crystal & space group & experiment & method & result \\
\hline
phenacite-type lithium molybdate & - & volume 13.49 Å³/atom (150 K, diffraction) & r2SCAN & volume 13.4 Å³ per atom \\
rhombohedral bismuth telluride & #160 & Bi2Te3 (R-3m): electronic permittivity 50 (single crystal, along c, infrared optics); Bi2Te3 (phase not stated): refractive index 9.2 (mean over infrared transmission region) & r²SCAN+rVV10 shifted to the HSE06 gap & refractive index at long wavelengths 4.52; electronic permittivity 20.4; refractive index at 589 nm 6.55; birefringence at long wavelengths 0.068; birefringence at 589 nm 0.295; onset of direct absorption at 1 per μm 1.22 eV \\